Calculated properties

When the CsSe3V(110) surface in C2221, No. 20 (12.9 Å thick) is calculated with HISS, the theoretical Eg is 0.00 eV.

In the lab, Co3O4 (Fd-3m) shows an ordered moment of 3.26 μB (spinel, powder, for Co, 4.2 K, neutron diffraction). When tricobalt tetraoxide (Co3O4) in Fd-3m, No. 227 is calculated with r²SCAN (remark: doubtful: the moment doesn't fit the electron count, so bands are partly filled on this k-mesh), the max. atomic spin moment ms is 2.694 Bohr magnetons.